compound; space group; case; theory; remark; result; experiment
NiPtAl2; P4/mmm, #123; -; r2SCAN; -; formation energy -0.83 eV atom⁻¹; -
D022 TiAl3; I4/mmm; (001) surface; the study of adsorption in HSE06 (starting from r2SCAN's structures); -; hybrid-DFT (HSE06) adsorption energy for *H -0.89 eV; -
NdAg6Zn6; Immm; -; r2SCAN; 4f moments left out; magnetic moment 0.00 μB/atom; -
Ca2CoTaO6; P21/m, #11; -; r2SCAN+U; -; calculated bandgap energy 1.89 eV; -
ordered Mg0.75Zn0.25Te; P-43m, #215; -; QSGW; -; lowest direct quasiparticle bandgap at the QSGW level 3.89 eV; -
Ag2SnSe3; Cc, #9; -; the study of doping limits (r2SCAN+rVV10, against HSE06's band edges); -; p-type pinning level E_pin − E_VBM 0.32 eV; -
Ca2Pt3O8; R-3m, #166; -; r2SCAN; -; magnetic moment 0.00 μB/atom; -
thorium oxysulfide (ThOS); P4/nmm, #129; -; HSE06; -; calculated direct band gap 2.05 eV; band gap = 2.22 eV (single crystal, single-crystal optical absorption)
Ga4SnO8; C2/m; neutral O vacancy; HSE06; -; total magnetic moment change ΔM upon vacancy formation 0.00 Bohr magnetons; -
YFeAl4; P21/m, #11; elements: metals; r2SCAN; another defect is cheaper; minimum anti-site pair energy 1.00 eV; -
(20-1)-oriented RhSi15C16 surface; Cm, #8; -; r2SCAN; may be polar; surface energy per unit area 2.79 J/m²; -
MgZn2Se3; Cc, #9; -; r2SCAN+rVV10; -; magnetic moment 0.00 μB/atom; -
Ruddlesden-Popper Ba2ZrO4; I4/mmm; -; r2SCAN+rVV10; -; "mass density 6.07 g/cc; E_compound − E_competing phases -8 meV per atom; cohesive energy 6.55 eV atom⁻¹"; -
silver zinc tin sulfide (Ag2ZnSnS4); I-4, #82; elements: Ag and Sn; r2SCAN+rVV10; -; lowest Ag–Sn antisite pair formation energy 2.87 eV; -
Y6Bi17PdO36; P1, #1; -; r2SCAN; -; formation energy -1.82 eV atom⁻¹; -
Ag2PbTeS2; Imm2, #44; -; r2SCAN+rVV10; -; atomic volume 27.6 Å³ per atom; -